Computed values

* Zr₃Ag₃Hg₂ (Pmm2), at 4 GPa: PBEsol lattice constant a 4.910 Å, cell parameter along the b axis 5.819 Å, c lattice constant 5.262 Å, crystallographic density Dx 11.03 g/cm^3, avg. NN distance rNN 2.879 Å, shortest Ag nearest-neighbour distance 2.828 Å
* Sr₂ZrPbO₆ (P4/mmm): PBEsol wavenumber of the lowest-lying optical phonon at the Brillouin zone centre (negative if imaginary) -87.69 cm⁻¹
* B2 MgLa (Pm-3m), -3% biaxial strain in the (001) plane, other dimensions held: PBE avg. NN distance rNN 3.362 Å, shortest Mg nearest-neighbour distance 3.362 Å, maximum distance from Mg to its first-shell neighbors 3.362 Å
* Rb2SnF6 (P-3m1): CHGNet 0.3.0 (machine-learned potential) compression modulus 19 GPa
* AgPt (P3m1): PBEsol volume per atom 16 Å3/atom
* Ba₂ZrHfO₆ (P4/mmm): LAK (remark: doubtful) directionally averaged hole effective mass (harmonic mean) 1.221 m₀
* CdZn₂Al₂O₆ (R3m): SevenNet-0 (machine-learned potential) single-crystal elastic constant C44 35.43 GPa
* FeBN₂ (P6̄m2): WC (remark: doubtful: it includes the strain energy of another functional's geometry) heat of formation 0.0 eV/atom
* ordered Ge₀.₂₅Si₀.₇₅O₂ (Pmmm), biaxial ε∥ = +2.4%, (001) plane: PBEsol maximum distance from O to its first-shell neighbors 1.896 Å, out-of-plane strain normal to (001) -0.670 %
* Nb₆AlSb (Pm3̄), +1.5% uniaxial strain parallel to [111]: LDA+SOC electronic density of states near the Fermi level (within about 0.2 eV) 1.357 states/eV per atom
* In₂Ga₂PAs₃ (Pm): GW (G₀W₀@PBE) computed bandgap energy 0.8 eV
* NaCrO2 (R-3m): PBE (remark: doubtful) electronic density of states near the Fermi level (within about 0.2 eV) 0.131 states/eV per atom, spin polarization near the Fermi level 72.74 %
* ZrTiNbN3 (Imm2), +0.8% biaxial strain in the (001) plane: r²SCAN electronic density of states near the Fermi level (within about 0.2 eV) 0.397 states/eV per atom
* GaAlO₃ (R3̄), biaxially strained by +1.6% in the (0001) plane, cell otherwise fixed: PBE E_strain 7.948 meV atom⁻¹, direction-averaged in-plane stress σip (positive for tension) 8.200 GPa
* NaLiS2 (P3m1): PBE+D3(BJ)-ATM heat of formation -1.0 eV/atom
* Si2GeSn (P3m1): PBE (remark: without LO-TO splitting) highest phonon wavenumber at q = 0 (without LO–TO splitting) 434 cm⁻¹
* SnO (Cmc2₁), at 6 GPa: LDA (remark: doubtful) volume per atom 15 Å3/atom [lab value: SnO (Cmc21) at ambient pressure: volume = 19.88 Å³/atom (diffraction)]
* Bi3SbSe6, sheet: PBE+D3(BJ) (remark: doubtful) VBM depth below vacuum 5.8 eV
* VRu₂IrO₈ (Imm2), at 10 GPa: MACE-MPA-0 (machine-learned potential) volume per atom 10 Å3/atom
* CaF2-type NiSi₂: r²SCAN electronic density of states near the Fermi level (within about 0.2 eV) 0.271 states/eV per atom, average electron speed at the Fermi level 6.751 10⁵ m/s
* NaBiSn₂O₆ (P4mm): r²SCAN volume per atom 13 Å3/atom
* LaYCF (R3m): PBEsol volume per atom 17 Å3/atom
* ordered In₀.₅Al₀.₅P (P4̄m2), -2% uniaxial strain parallel to [001]: PBE directionally averaged hole effective mass (harmonic mean) 0.248 m₀, E_strain 1.958 meV atom⁻¹, axial stress under uniaxial loading (tensile positive) -1.288 GPa
* Li₂HCl (R3̄m): r²SCAN computed bandgap energy 4.7 eV